DFT results

Ti2Re [P-3m1], (10-10) surface; r²SCAN; E_vac − E_F: 3.33 eV
rock-salt yttrium monotelluride [Fm-3m]; r²SCAN; shear modulus of elasticity: 25 GPa; Young's modulus (Y): 66 GPa
Ti4V3 [R-3m]; r²SCAN; shear modulus of elasticity: 41 GPa; Young's modulus (Y): 111 GPa
InScTe3 [R3m], gap: own; r2SCAN with the gap of HSE06, with independent particles; largest principal value of the long-wavelength refractive index n_∞: 3.07; effective single-oscillator energy: 3.5 eV
Ge2MgPt7 [I4/mmm]; r2SCAN, with independent particles; film k at 365 nm: 2.81; n_film(365 nm): 1.91
N3Sc2Zr [C2/m], start: r²SCAN; G0W0 from r2SCAN; G0W0 electron lifetime at 2 eV: 5.0 fs; electron IMFP at 2 eV (G0W0): 3.58 nm; inelastic lifetime τ of 2 eV holes in the G0W0 approximation: 7.0 fs; hot-hole inelastic mean free path λ_h at 2 eV from one-shot GW: 3.5 nm; electron IMFP at 5 eV (G0W0): 0.8 nm
Ni3Mo2O8(TeO3) [C2/m]; Boltzmann equation in r2SCAN+U (remark: without scattering by spins); ratio of maximum to minimum directional lattice thermal conductivity at 300 K from the Boltzmann transport equation with r2SCAN+U: 1.44; κ_lat along the lowest-conductivity axis (T = 300 K, BTE, r²SCAN+U): 3.86 W m⁻¹ K⁻¹; average lattice thermal conductivity at 300 K (r2SCAN+U): 4.77 W m⁻¹ K⁻¹
GeSiTe3 [P-1]; r2SCAN+rVV10; net magnetization: 0.00 μB/atom
Mg2InSbN4 [Pc]; r²SCAN; formation energy per atom: -0.44 eV per atom
Ge4HfSc [Amm2], compare: mixture; DFT-LDA; DFT-LDA atomic volume: 17.04 Å^3/atom; E_form calculated within the LDA: -0.645 eV per atom
rock-salt stannous selenide [Fm-3m]; r2SCAN+rVV10; B_0: 56 GPa; vs observed: SnSe (alpha-SnSe, GeS type, orthorhombic Pnma): bulk modulus = 31.1 GPa (synchrotron powder XRD in DAC)
AlHf2Tc(100) surface [Fm-3m]; r²SCAN; E_surf: 2.29 J m-2
Ni2Sc3Zn9(013) surface [Immm], no spin; r²SCAN; E_surf: 1.28 J m-2
Ru3Ge7 [Im-3m], (111) surface; GGA-PBEsol; E_vac − E_F: 4.59 eV
Ga2GeNa2S6 [Fdd2]; r²SCAN; B_0: 29 GPa
BiRuTe [P21/c], temperature: 600, bands: hse06, carriers: electrons, doping: 19; AMSET without the carriers' screening of phonons (r2SCAN's bands fitted to HSE06's, without spin-orbit coupling); μ_e (AMSET, 600 K): 56 cm²/(V s); electron drift mobility along the second-best axis at T = 600 K from AMSET: 62 cm²/(V s); POP share of the total electron scattering rate at 600 K (pure crystal): 91 %; Fröhlich scattering rate for electrons in the pristine material at 600 K: 43.8 per ps; electron drift mobility μ computed using AMSET at a carrier density of 10¹⁹ cm⁻³ and 600 K: 49 cm²/(V s); electrical conductivity at an electron concentration of 10¹⁹ cm⁻³ and 600 K (AMSET): 79 S/cm